{"formula": "Co2IrSi6", "sg": "P-3m1", "xc": "DFT (r2SCAN)", "heat of formation [eV atom⁻¹]": -0.4}
{"formula": "ordered Hg0.5Zn0.5Se", "sg": "P3m1, No. 156", "xc": "DFT-PBE", "average volume per atom [A^3/atom]": 27}
{"formula": "MgZnSSe", "sg": "P3m1, No. 156", "case": "pressure: 1.5 GPa", "xc": "rev-vdW-DF2", "calculated Eg^dir [eV]": 1.865}
{"formula": "B6N5As", "sg": "P-62m, No. 189", "xc": "GFN1-xTB (tight binding)", "C13 [GPa]": 3.52, "C33 [GPa]": 29.75, "C44 [GPa]": 4.22}
{"formula": "L12 Ni3Fe", "sg": "Pm-3m, No. 221", "xc": "DFT-PBEsol", "average volume per atom [A^3/atom]": 11, "measured": "volume = 11.14 Å³/atom (diffraction)"}
{"formula": "Cd2SiMoO7", "sg": "Cm", "case": "-3% uniaxial strain along [010], other dimensions held", "xc": "DFT-PBEsol", "average distance from each atom to its closest neighbor [Å]": 1.787, "minimum distance from Mo to its nearest neighbors [Å]": 1.769, "longest Mo bond length in the first coordination shell [Å]": 1.828}
{"formula": "GaInAl2N4", "sg": "P2/m", "xc": "PET-OMAD-S (machine-learned potential)", "heat of formation [eV atom⁻¹]": -0.6}
{"formula": "Co3Ni3P2As4", "sg": "Cm, No. 8", "xc": "MACE-MPA-0 (machine-learned potential)", "average volume per atom [A^3/atom]": 13}
{"formula": "BAlN2", "sg": "P3m1, No. 156", "xc": "GW (G0W0@PBE)", "calculated Eg^dir [eV]": 6.497}
{"formula": "Na2NiO2", "sg": "Immm, No. 71", "xc": "optB88-vdW", "calculated Eg^dir [eV]": 1.106}
{"formula": "NbTi3O8", "sg": "C222, No. 21", "xc": "DFT-PBE", "magnetization M [μB per atom]": 0.0}
{"formula": "Sr2HfNbO6", "sg": "I4/m, No. 87", "case": "(100)-plane biaxial strain: -2.25%, cell clamped out of plane", "xc": "DFT (r2SCAN)", "D(E) averaged from about 0.2 eV below to about 0.2 eV above EF [states/eV per atom]": 0.239, "energy relative to the unstrained structure [meV/atom]": 19.94, "mean in-plane stress σ∥ (positive = tensile) [GPa]": -10.90}
{"formula": "Mg2Pb", "sg": "Fm-3m", "case": "at 1.5 GPa", "xc": "PBE+SOC", "average volume per atom [A^3/atom]": 27, "measured": "Mg2Pb (Fm-3m) at ambient pressure: volume = 26.38 Å³/atom (293 K, diffraction)"}
{"formula": "lithium aluminum iodide (LiAlI4)", "sg": "P-4m2, No. 115", "xc": "PBE+D3", "remark": "doubtful: it relaxed to a cell whose proportions differ from the given one's by over 8%", "heat of formation [eV atom⁻¹]": -0.9}
{"formula": "MoFe", "sg": "Cmme", "xc": "DFT-PBE", "D(E) averaged from about 0.2 eV below to about 0.2 eV above EF [states/eV per atom]": 0.751, "spin polarization near the Fermi level [%]": 2.44, "highest spin moment of any atom [Bohr magnetons]": 2.237}
{"formula": "YGaO3", "sg": "R32, No. 155", "xc": "hybrid DFT (HSE06)", "calculated band gap [eV]": 5.0}
{"formula": "2H-YCuO2", "sg": "P63/mmc, No. 194", "case": "pressure: 12 GPa", "xc": "DFT-PBE", "a-axis lattice constant [Å]": 3.421, "c [Å]": 11.30, "crystallographic density Dx [g cm⁻³]": 5.351, "average distance from each atom to its closest neighbor [Å]": 1.903, "minimum distance from O to its nearest neighbors [Å]": 1.795, "longest O bond length in the first coordination shell [Å]": 1.795, "measured": "YCuO2 (P63/mmc) at ambient pressure: a = 3.522, c = 11.42 Å (powder)"}
{"formula": "ordered GaP0.5Sb0.5", "sg": "P-4m2, No. 115", "case": "in the unit cell of In2PSb", "xc": "PBE0", "remark": "doubtful: the run may have ended in a false, metastable or unconverged electronic or spin state", "calculated band gap [eV]": 0.0}
{"formula": "In8P3As2Sb3", "sg": "Pm", "xc": "DFT (LDA)", "remark": "doubtful: it includes the strain energy of another functional's geometry", "heat of formation [eV atom⁻¹]": -0.1}
{"formula": "ordered Sc0.6In0.4N", "sg": "I4/mmm, No. 139", "xc": "PET-OMat-S (machine-learned potential)", "average volume per atom [A^3/atom]": 12}
{"formula": "CuScSi2O6", "sg": "C2/c, No. 15", "xc": "DFT-PBE", "average volume per atom [A^3/atom]": 14}
{"formula": "AlBNP", "sg": "P-6m2, No. 187", "xc": "r2SCAN+D3(BJ)-ATM", "calculated Eg^dir [eV]": 0.742}
{"formula": "Ca2GaTaO6", "sg": "I4/m, No. 87", "xc": "DFT-PBEsol", "wavenumber of the lowest-lying optical phonon at the Brillouin zone centre (negative if imaginary) [cm^-1]": -129.0, "average high-frequency dielectric constant": 4.566, "long-wavelength index of refraction (isotropic average)": 2.137, "double refraction (ne − no)": 0.033}
{"formula": "copper indium oxide (CuInO2)", "sg": "R3m, No. 160", "xc": "WC", "remark": "doubtful: it includes the strain energy of another functional's geometry", "heat of formation [eV atom⁻¹]": -0.9}